[PBE+D3(BJ)] trigonal Ta₃NbS₄Se₄ (space group P3m1, no. 156): density = 7.430 g/cc, avg. NN distance rNN = 2.520 Å, a = 3.364 Å, cell parameter along the c axis = 24.62 Å, Ta-site bond length averaged over the 6 nearest neighbours = 2.549 Å
[PBE] monoclinic HfSi₃O₈ (space group P2/m, no. 10): density = 5.890 g/cc, avg. NN distance rNN = 1.833 Å, a = 4.375 Å, lattice parameter b = 2.831 Å, cell parameter along the c axis = 8.894 Å, β angle of the conventional unit cell = 90.21 °
[r²SCAN] LiAl3 (space group P63/mmc): density = 2.287 g/cc, avg. NN distance rNN = 2.814 Å, a = 5.642 Å, cell parameter along the c axis = 4.629 Å, Al-site bond length averaged over the 12 nearest neighbours = 2.825 Å
[PBE] cubic perovskite SrTaO₃: density = 7.839 g/cc, avg. NN distance rNN = 2.200 Å, a = 4.063 Å, Sr-site bond length averaged over the 12 nearest neighbours = 2.873 Å; vs experimental value: SrTaO3 (Pm-3m): a = 4.05 Å (film, 74 nm, FFT of cross-sectional TEM image)
[PBEsol] orthorhombic Ti₅NbO₁₀ (titanium niobium oxide) (space group Amm2, no. 38): density = 4.432 g/cc, avg. NN distance rNN = 1.929 Å, a = 9.953 Å, lattice parameter b = 3.790 Å, cell parameter along the c axis = 9.778 Å, Nb-site bond length averaged over the 6 nearest neighbours = 2.052 Å
[r²SCAN] orthorhombic HgCdSeTe (space group P222₁, no. 17): density = 6.686 g/cc, avg. NN distance rNN = 2.719 Å
[PBE+D3(BJ)] hexagonal CuHgS₂ (copper mercury sulfide) (space group P-6m2, no. 187): density = 6.432 g/cc, avg. NN distance rNN = 2.333 Å, a = 4.076 Å, Hg-site bond length averaged over the 3 nearest neighbours = 2.534 Å
[PBEsol] trigonal Cu₂MgHfSe₄ (copper magnesium hafnium selenide) (space group P-3m1, no. 164): density = 5.829 g/cc, avg. NN distance rNN = 2.330 Å, a = 3.757 Å, cell parameter along the c axis = 15.05 Å, mean first-shell distance ⟨R⟩ for the Se site = 2.495 Å
[PBEsol] cubic MnNi₂Si (manganese nickel silicide) (space group Pm-3m, no. 221) (remark: not the ground state): density = 7.381 g/cc, avg. NN distance rNN = 2.383 Å, a = 5.650 Å
[r²SCAN] Ca2HfZrO6 (space group P4/mmm): density = 5.383 g/cc, avg. NN distance rNN = 2.213 Å, a = 4.097 Å, cell parameter along the c axis = 8.195 Å, Ca-site bond length averaged over the 12 nearest neighbours = 2.897 Å
[PBEsol] tetragonal TaSbO₅ (space group I4mm, no. 107): density = 4.931 g/cc, avg. NN distance rNN = 1.894 Å, a = 5.283 Å, cell parameter along the c axis = 9.235 Å, Sb-site bond length averaged over the 5 nearest neighbours = 1.911 Å
[PBE+D3(BJ)] monoclinic Hg₃S₂Te (space group C2, no. 5), 13% unlike-species pairs, C2 ordering: density = 8.313 g/cc, avg. NN distance rNN = 2.488 Å, a = 7.455 Å, lattice parameter b = 4.371 Å, cell parameter along the c axis = 19.46 Å, β angle of the conventional unit cell = 90.60 °
[PBE] tetragonal Ru₃Co₂Ni intermetallic (space group P4/mmm, no. 123): density = 10.61 g/cc, avg. NN distance rNN = 2.534 Å, a = 3.030 Å, cell parameter along the c axis = 8.177 Å, mean first-shell distance ⟨R⟩ for the Ru site = 2.617 Å
[PBE] half-Heusler DyPtBi (remark: not the ground state): density = 12.08 g/cc, avg. NN distance rNN = 2.935 Å, a = 6.779 Å, Dy-site bond length averaged over the 4 nearest neighbours = 2.935 Å; vs experimental value: a = 6.644 Å (single crystal)
[PBE+D3(BJ)] W2SSe3 (space group P-6m2): density = 9.191 g/cc, avg. NN distance rNN = 2.493 Å, a = 3.245 Å, cell parameter along the c axis = 25.23 Å
[r²SCAN] A15 Cr₃Ir, ε_[110] = -0.8%, uniaxial: density = 11.87 g/cc, avg. NN distance rNN = 2.364 Å, minimum first-shell coordination distance d_min of Cr = 2.293 Å, maximum first-shell Cr–neighbour separation r_max = 2.830 Å, mean transverse normal strain = 0.279 %
[r²SCAN] monoclinic HgP₂ (mercury phosphide) (space group P2₁/c, no. 14): density = 6.262 g/cc, avg. NN distance rNN = 2.297 Å, a = 9.456 Å, lattice parameter b = 7.585 Å, cell parameter along the c axis = 7.942 Å, β angle of the conventional unit cell = 102.1 °
[PBEsol] Al8P3NAs4 (space group R3m): density = 3.232 g/cc, avg. NN distance rNN = 2.254 Å, a = 7.669 Å, cell parameter along the c axis = 18.84 Å
[PBE+D3(BJ)] CuSe (space group P63/mmc), started as NiAs type: density = 7.202 g/cc, avg. NN distance rNN = 2.559 Å, a = 3.814 Å, cell parameter along the c axis = 5.217 Å, shortest interatomic distance involving Cu = 2.559 Å; vs experimental value: CuSe (klockmannite, P63/mmc): density 5.99 g/cm³ (natural mineral)
[PBEsol] InNi3 (space group Pmmm): density = 9.624 g/cc, avg. NN distance rNN = 2.479 Å, a = 2.789 Å, lattice parameter b = 3.325 Å, cell parameter along the c axis = 5.412 Å, In-site bond length averaged over the 12 nearest neighbours = 2.677 Å
[PBEsol] cubic GeTi (space group Pm-3m, no. 221): density = 6.385 g/cc, avg. NN distance rNN = 2.730 Å, a = 3.153 Å, Ge-site bond length averaged over the 8 nearest neighbours = 2.730 Å; vs experimental value: GeTi (orthorhombic, Pmm2): density 5.86 g/cm³
[LDA] orthorhombic PtAlPb intermetallic (space group Imma, no. 74): density = 12.57 g/cc, avg. NN distance rNN = 2.704 Å, a = 5.604 Å, lattice parameter b = 6.091 Å, cell parameter along the c axis = 6.644 Å, Al-site bond length averaged over the 4 nearest neighbours = 2.653 Å
[PBEsol] orthorhombic Sc₅In₂N₇ (scandium indium nitride) (space group Immm, no. 71), 29% unlike-species pairs, Immm ordering: density = 5.651 g/cc, avg. NN distance rNN = 2.240 Å, a = 3.210 Å, lattice parameter b = 4.525 Å, cell parameter along the c axis = 22.35 Å
[PBEsol] Co3PtSi8 (space group C2/m): density = 6.237 g/cc, avg. NN distance rNN = 2.300 Å, a = 12.66 Å, lattice parameter b = 3.794 Å, cell parameter along the c axis = 6.690 Å, β angle of the conventional unit cell = 98.61 °